DFT results

- MgYPt2 [Fm-3m]: r2SCAN lattice constant a 6.689 Å, density 11.17 g/cm³, mean distance to the nearest neighbour 2.896 Å, shortest distance between two atoms 2.896 Å
- mitrofanovite Pt3Te4: r2SCAN+D3(BJ) lattice constant a 3.993 Å, lattice constant c 35.86 Å; vs experimental value: a = 3.988, c = 35.39 Å (diffraction)
- CdCu2GeSe2Te2 [P1]: HSE06 lattice constant a 5.989 Å, lattice constant b 6.003 Å, lattice constant c 7.130 Å, density 5.785 g/cm³, mean distance to the nearest neighbour 2.495 Å, mean distance from Ge to its 4 nearest neighbours 2.504 Å
- Ag2CdSnS4 [Pmn21], Ta substituting for Sn, 1 in 4: r2SCAN lattice constant a 8.110 Å, lattice constant b 7.158 Å, lattice constant c 6.790 Å, mean distance from the doped site to its 4 nearest neighbours 2.299 Å, change in volume per atom 0.176 %